First-principles data

Compound & Space group & System & Method & Remark & Result \\
\hline
LuSc2WRu4 & Fd-3m & (311) surface & r²SCAN & - & surface energy 2.47 J/m2 \\
Y3MgNi2Bi4 & R3m & (01-18) surface, no spin & r²SCAN+rVV10 & - & surface energy 0.98 J/m2 \\
Mg4VO5 & R-3m & - & HSE & - & calculated least direct gap 3.44 eV \\
Zr2N & P4/mmm & - & r²SCAN & - & shear modulus 91 GPa; Young's modulus 234 GPa \\
BaNiGeO & P4/nmm & - & r²SCAN+rVV10 & - & surface energy of the lowest termination of the easiest face 0.60 J/m²; work function of the lowest termination of the easiest face 1.30 eV \\
Sc3WRe5 & Imma & (031) face & r²SCAN & - & surface energy 2.77 J/m2 \\
Nb5V7O30 & Pm & (100) surface & band alignment in G0W0 (on r²SCAN's bands) & a learned potential puts a cut that couldn't be used 0.18 J/m² lower & ionisation energy by G0W0 9.84 eV; electron affinity by G0W0 at the most stable face 6.73 eV \\
Rb2GdScO4 & Pnnm & - & an estimate of Ce³⁺'s light (r²SCAN+U ΔSCF and a learned potential's force constants) & - & estimated Stokes shift of Ce³⁺ 0.30 eV; estimated width of each of Ce³⁺'s two emission bands at 300 K 242 meV \\
HfAu8 & P-31m & (0001) face & the study of adsorption in HSE06+D4 (starting from r²SCAN's structures) & - & adsorption energy of COOH by HSE06+D4 -0.27 eV; adsorption energy of HCOO by HSE06+D4 -0.42 eV; adsorption energy of COOH less that of HCOO by HSE06+D4 0.15 eV \\
K7YIrTa7O24 & P1 & - & r²SCANh & - & density 7.28 g/cm³ \\
yttrium orthoaluminate & Pbcm & - & r²SCAN & - & calculated least direct gap 5.92 eV \\
BaPdPtTlIn & P4/nmm & (113) face & r²SCAN & - & surface energy 0.70 J/m2 \\